Cs4AgSnBi2 (Pma2)
functional: r2SCAN+rVV10
volume: 44 Å³ per atom

KSbP2S6 (No. 4)
functional: r2SCAN+rVV10
volume: 24 Å³ per atom
expt.: volume 24.63 Å³/atom (293 K, diffraction)

Ag3TeBr (R3)
functional: r2SCAN+rVV10
volume: 25 Å³ per atom

NaSmMnO4 (No. 107)
functional: r2SCAN
volume: 12 Å³ per atom

Zr3TiN4 (Pm-3m)
functional: PBEsol
volume: 11 Å³ per atom

MgNiP2 (P21/c)
functional: r2SCAN
volume: 17 Å³ per atom

CsTaF6 (No. 65)
functional: r2SCAN
volume: 19 Å³ per atom

RuP3 (No. 204)
functional: r2SCAN
volume: 16 Å³ per atom